{"compound": "potassium chloride", "method": "DFT (PBEsol)", "volume per atom [Å³ per atom]": 30.5, "lab value": "volume 30.94 Å³/atom (diffraction)"}
{"compound": "BaPbSn2O6", "space_group": "P4/mmm", "system": "+0.8% uniaxial strain along [110]", "method": "DFT (r2SCAN)", "a [angstrom]": 4.122, "c lattice constant [angstrom]": 8.196, "mass per unit volume [g/cm³]": 8.086, "nearest-neighbor distance averaged over all atoms [angstrom]": 2.219, "minimum first-shell distance around O [angstrom]": 2.029, "longest O bond length in the first coordination shell [angstrom]": 2.068}
{"compound": "rutile magnesium fluoride", "space_group": "P4₂/mnm, No. 136", "system": "-3.6% equibiaxial strain in (001), other strain components zero", "method": "DFT (PBEsol)", "static relative permittivity": 5.3, "lab value": "unstrained MgF2 (P42/mnm): static permittivity 5.5"}
{"compound": "ordered Sn₀.₅Si₀.₅O₂", "space_group": "P2, No. 3", "system": "uniaxially strained by -1% along [010]", "method": "DFT (r2SCAN)", "strain energy [meV/atom]": 0.271, "uniaxial stress (tension positive) [GPa]": -0.319}
{"compound": "Sr₂HfSnO₆", "space_group": "I4/m, No. 87", "system": "-3% strain along [110], no Poisson relaxation", "method": "DFT (PBE)", "theoretical energy gap [eV]": 4.17}
{"compound": "Zr₃Mn₂Ge₆", "space_group": "Pmmn, No. 59", "method": "DFT (PBE)", "a [angstrom]": 5.393, "unit cell dimension b [angstrom]": 7.975, "c lattice constant [angstrom]": 8.755}
{"compound": "tantalum phosphide", "space_group": "P6̄m2, No. 187", "system": "ε_biax = -1.2% in the (0001) plane", "method": "DFT-LDA", "volume per atom [Å³ per atom]": 14.9}
{"compound": "ordered SrHf₀.₅Ti₀.₅O₃", "space_group": "Pmm2, No. 25", "system": "uniaxially strained by +1% along [010]", "method": "DFT (PBE)", "remark": "doubtful", "harmonic average of the effective mass of holes over crystal directions [m₀]": 1.325}